* ordered Cd0.6Hg0.4Se (space group R3m, rhombohedral), under biaxial strain of -0.5% in the (10-10) plane: PBEsol+D3(BJ) volume 28.2 Å3/atom
* LaIr2B2N (space group I4/mmm, tetragonal), uniaxial strain ∥ [001]: +0.8%: DFT-PBEsol volume 12.6 Å3/atom
* InGaAl2Sb2As2 (space group Cm, monoclinic): DFT-PBEsol volume 27.0 Å3/atom
* Ga2PSb (space group I-42d): DFT-HSE06 volume 24.2 Å3/atom
* ilmenite-type ZnSnO3 (space group R-3), +3.6% uniaxial strain along [0001]: optB88-vdW volume 12.0 Å3/atom
* Ga2AlAsSe2S (space group Cm, monoclinic): DFT-PBEsol volume 23.6 Å3/atom
* Hf3AgCu2 (space group P4/mmm, tetragonal): DFT-PBEsol volume 17.2 Å3/atom
* VMo5Ge2 (space group P-4m2, tetragonal): r2SCAN+SOC volume 14.7 Å3/atom
* SrNiMn2 (space group R3m, rhombohedral): DFT-r2SCAN (remark: not the ground state) volume 22.7 Å3/atom
* B8 BaO, under biaxial strain of -1% in the (10-10) plane: PET-OMAD-S+D3(BJ) (machine-learned potential) volume 19.3 Å3/atom
* V2Fe (space group P-3m1, trigonal): optB88-vdW volume 12.1 Å3/atom
* ordered In0.5Ga0.5Bi (space group P-4m2, tetragonal): DFT (LDA) volume 34.2 Å3/atom
* InGaN2 (space group R-3m): PET-OMat-S (machine-learned potential) volume 11.4 Å3/atom
* TiNbMoZn (space group P4mm, tetragonal), uniaxial strain ∥ [001]: -2%: DFT-r2SCAN volume 15.9 Å3/atom
* Ba3Pb2SnS6 (space group C2, monoclinic): DFT-HSE06 volume 30.0 Å3/atom
* Be2MgHgSe4 (space group I-4, tetragonal): DFT-r2SCAN volume 21.8 Å3/atom
* Hg2SnPbP4 (space group I-4, tetragonal): DFT-PBEsol volume 25.8 Å3/atom
* In2GaAlP4 (space group Pm, monoclinic), uniaxial strain ∥ [010]: -1%: DFT-PBEsol volume 22.7 Å3/atom
* monoclinic Ga2O3, under biaxial strain of +1.5% in the (010) plane: DFT-PBEsol volume 10.8 Å3/atom [expt.: unstrained Ga2O3 (C2/m): volume 10.44 Å³/atom (273 K, diffraction)]
* ZrCoBi (space group F-43m, cubic): PBEsol+U volume 18.9 Å3/atom
* BeZn2CdSeTe3 (space group Pm, monoclinic), at 4 gigapascals: DFT-HSE06 volume 25.4 Å3/atom
* PdAgO2 (space group Pmmm), +2% biaxial strain in the (001) plane: DFT-r2SCAN volume 13.9 Å3/atom
* LaCuP2 (space group I-4m2): DFT (LDA) volume 18.3 Å3/atom
* Ga2AlIn2Sb5 (space group R3m): AM05 volume 31.4 Å3/atom